When the Ni-Al compound Ni₃Al₅ (Cmmm, orthorhombic) is calculated with BEEF-vdW, the mean density of states in a window of roughly ±0.4 eV centred on EF is 0.307 states/eV per atom. When niobium platinum sulfide (NbPt₃S₈) (P3̄m1, trigonal) is calculated with GFN1-xTB (tight binding) (remark: doubtful: it relaxed to a cell whose proportions differ from the given one's by over 8%), the mean density of states in a window of roughly ±0.4 eV centred on EF is 0.610 states/eV per atom. When the Mn-Cu-In compound MnCu₄In (F4̄3m, cubic) (spins parallel) is calculated with DFT (r2SCAN), the mean density of states in a window of roughly ±0.4 eV centred on EF is 0.315 states/eV per atom, the degree of spin polarisation around EF is 16.94 % and the highest spin moment of any atom is 4.018 Bohr magnetons. As measured, MnCu4In (P63mc) has an ordered moment of 4.5 μB (for Mn, at 22 K, by neutron diffraction). When Y4Au4SiGe3 (Cm) (+2.4% biaxial strain in the (010) plane) is calculated with optB88-vdW, the mean density of states in a window of roughly ±0.4 eV centred on EF is 0.417 states/eV per atom. We ran hybrid DFT (HSE06) on NbMoSi₂C₄ (P3m1, trigonal) (P3m1 order with 10% unlike pairs) (remark: doubtful: the average over energy may be far from the value at the Fermi level itself, and can even change the other way) and found that its mean density of states in a window of roughly ±0.4 eV centred on EF is 0.294 states/eV per atom. When the La-Y-Mn-Sn compound La₂YMn₄Sn₄ (Immm, orthorhombic) (at 6 GPa) is calculated with DFT (r2SCAN) (remark: not the ground state), the mean density of states in a window of roughly ±0.4 eV centred on EF is 0.696 states/eV per atom, the degree of spin polarisation around EF is -62.58 % and the highest spin moment of any atom is 3.962 Bohr magnetons. When ordered PtSSe₀.₅Te₀.₅ (P1, triclinic) (P1 order with 58% unlike pairs) is calculated with mTASK, the mean density of states in a window of roughly ±0.4 eV centred on EF is 0.163 states/eV per atom. We ran BEEF-vdW on Sn5Pb4Si3 (P3m1) and found that its mean density of states in a window of roughly ±0.4 eV centred on EF is 0.240 states/eV per atom. When tungsten titanium molybdenum telluride (W₂TiMoTe₈) (P3m1, trigonal) (+1.6% uniaxial strain along [1-100], other dimensions held) is calculated with DFT-LDA, the mean density of states in a window of roughly ±0.4 eV centred on EF is 0.279 states/eV per atom. We ran DFT (PBEsol) on Pd7Ni2Sn2Sb (P-3m1) (at 4 GPa) and found that its mean density of states in a window of roughly ±0.4 eV centred on EF is 0.520 states/eV per atom. When CGe13Si2 (P3m1) (+2% biaxial strain in the (0001) plane) is calculated with DFT (PBEsol), the mean density of states in a window of roughly ±0.4 eV centred on EF is 0.094 states/eV per atom, the strain energy per atom is 9.090 meV per atom and the average of the two in-plane principal stresses (tension taken as positive) is 3.400 GPa. When ordered Au₄AgIn₀.₅Ga₀.₅ (P2/m, monoclinic) is calculated with hybrid DFT (HSE06), the mean density of states in a window of roughly ±0.4 eV centred on EF is 0.246 states/eV per atom. We ran DFT (r2SCAN) on the Ni-Pd-Au-Bi compound Ni₃PdAu₄Bi₈ (P3̄m1, trigonal) and found that its mean density of states in a window of roughly ±0.4 eV centred on EF is 0.456 states/eV per atom. We ran DFT (r2SCAN) on TaNbWMo (P4222) and found that its mean density of states in a window of roughly ±0.4 eV centred on EF is 0.712 states/eV per atom and its energy relative to the F4̄3m ordering is -1.933 meV per atom. We ran mBEEF on the Co-Pt-Ni-Al compound Co₂PtNi₂Al₅ (P4mm, tetragonal) (P4mm order with 9% unlike pairs) and found that its mean density of states in a window of roughly ±0.4 eV centred on EF is 0.441 states/eV per atom. We ran BEEF-vdW on CrGeAl2 (I4/mmm) (at 20 GPa) and found that its mean density of states in a window of roughly ±0.4 eV centred on EF is 0.568 states/eV per atom and its highest spin moment of any atom is 1.529 Bohr magnetons.